Calculated properties

At the r²SCAN level, monoclinic Ba₅In₃HfTa₃O₁₈ (P2₁/m, No. 11) shows a shear modulus of 84 GPa and a Young's modulus of 216 GPa.
At the r²SCAN level, rhombohedral AlSiTe (R3̄m, No. 166) shows a shear modulus of 17 GPa and a Young's modulus of 41 GPa.
According to r2SCAN+rVV10, ZnInAsTe (Pmn21) has a shear modulus of 26 GPa and a Young's modulus of 69 GPa.
According to GGA-PBEsol, orthorhombic Fe₂GeO₅ (Pnma, No. 62) has a shear modulus of 47 GPa and a Young's modulus of 125 GPa.
At the r²SCAN level, cubic Mn₇Pt₂₄Bi (Pm3̄m, No. 221) shows a shear modulus of 77 GPa and a Young's modulus of 208 GPa.
At the GGA-PBEsol level, cubic NaWO₃ (Pm3̄m, No. 221) shows a shear modulus of 109 GPa and a Young's modulus of 282 GPa.
At the r2SCAN+rVV10 level, tetragonal Rb₃AuIn₈ (I4̄m2, No. 119) shows a shear modulus of 14 GPa and a Young's modulus of 37 GPa.
According to r²SCAN, Ta3NbRe4 (I4/mmm) has a shear modulus of 154 GPa and a Young's modulus of 394 GPa.
According to r²SCAN, hexagonal Fe₆GaSb₃ (P6₃/m, No. 176) has a shear modulus of 34 GPa and a Young's modulus of 89 GPa.
According to r2SCAN+rVV10, LiScS2 (Pmmn) has a shear modulus of 42 GPa and a Young's modulus of 102 GPa.
At the r2SCAN+rVV10 level, trigonal LiBiSe₂ (P3̄m1, No. 164) shows a shear modulus of 23 GPa and a Young's modulus of 58 GPa.
At the r2SCAN+rVV10 level, hexagonal AlWO₃(OH)₃ (P6₃, No. 173) shows a shear modulus of 24 GPa and a Young's modulus of 63 GPa.
At the r²SCAN level, triclinic Ba₂₃Sr₆CuO₃₀ (P1, No. 1) shows a shear modulus of 34 GPa and a Young's modulus of 89 GPa.
According to r²SCAN, cubic CaLaPd₆B (F4̄3m, No. 216) has a shear modulus of 22 GPa and a Young's modulus of 62 GPa.
According to GGA-PBEsol, tetragonal Pr₅Pt₂Bi (I4/mcm, No. 140) has a shear modulus of 18 GPa and a Young's modulus of 48 GPa.
At the r2SCAN+U level, tetragonal MgTiVO₄ (P4₁22, No. 91) shows a shear modulus of 63 GPa and a Young's modulus of 167 GPa.
At the r²SCAN level, MoIrPd (P2/m) shows a shear modulus of 120 GPa and a Young's modulus of 313 GPa.
According to r²SCAN, rhombohedral K₂Y₃BO₄N₂ (R3̄m, No. 166) has a shear modulus of 46 GPa and a Young's modulus of 118 GPa.
At the r²SCAN level, LiY8Cu3P4O8 (P63mc) shows a shear modulus of 66 GPa and a Young's modulus of 169 GPa.
According to r²SCAN, cubic ZrRuSb (F4̄3m, No. 216) has a shear modulus of 50 GPa and a Young's modulus of 135 GPa.
At the r²SCAN level, ScAsS (Pnma) shows a shear modulus of 40 GPa and a Young's modulus of 97 GPa.
At the r²SCAN level, tetragonal Li₂SrAl₂O₂N₂ (P4₂/m, No. 84) shows a shear modulus of 78 GPa and a Young's modulus of 190 GPa.
At the r2SCAN+D4 level, Sc2TaS6 (P-31m) shows a shear modulus of 17 GPa and a Young's modulus of 44 GPa.
At the r2SCAN+rVV10 level, BP (P42/mnm) shows a shear modulus of 132 GPa and a Young's modulus of 309 GPa. Measurements on BP (F-43m) find a shear modulus of 136 GPa and a Young's modulus of 362 GPa (polycrystal, nanoindentation).